Simulation summary

Formula  Space group  Theory  Atomic volume [A^3/atom]  experimental value
Li4NiPdCu2H12  R-3m  DFT (r2SCAN)  7.5  -
SrLa3Te4  Pm-3m  r2SCAN+rVV10  34.3  -
Mg3Se4V  Pm-3m  r2SCAN+rVV10  19.9  -
F15Hf2LuZn2  P2/c  PBE0  17.6  -
D019 WCo3  P63/mmc  DFT (r2SCAN)  11.5  volume 11.69 Å³/atom (diffraction)
ordered Hg0.25Cd0.75Se2  R-3  r2SCAN+rVV10  24.6  -
GaO2Pt  P6_3/mmc  DFT (r2SCAN)  11.2  -
YAB (YAB)  -  r2SCAN+rVV10  8.9  volume 9.02 Å³/atom (diffraction)
Tl4CdTe3  I4/mcm  r2SCANh  31.4  -
Cr3N  C222_1  DFT (r2SCAN)  11.5  -
AsGaGe2Si4  Pmm2  DFT (r2SCAN)  21.4  -
AlO3Rh  R3c  DFT (r2SCAN)  9.6  -